According to rev-vdW-DF2, intermetallic HoIr (space group Pm-3m, no. 221) has a V/N of 19.4 Å³/atom. In experiments on it, the volume is 19.36 Å³/atom (diffraction).
According to PBE0, B2 CoAl has a lattice parameter a of 2.873 angstrom. Experiment gives it a = 2.85 Å (CsCl type).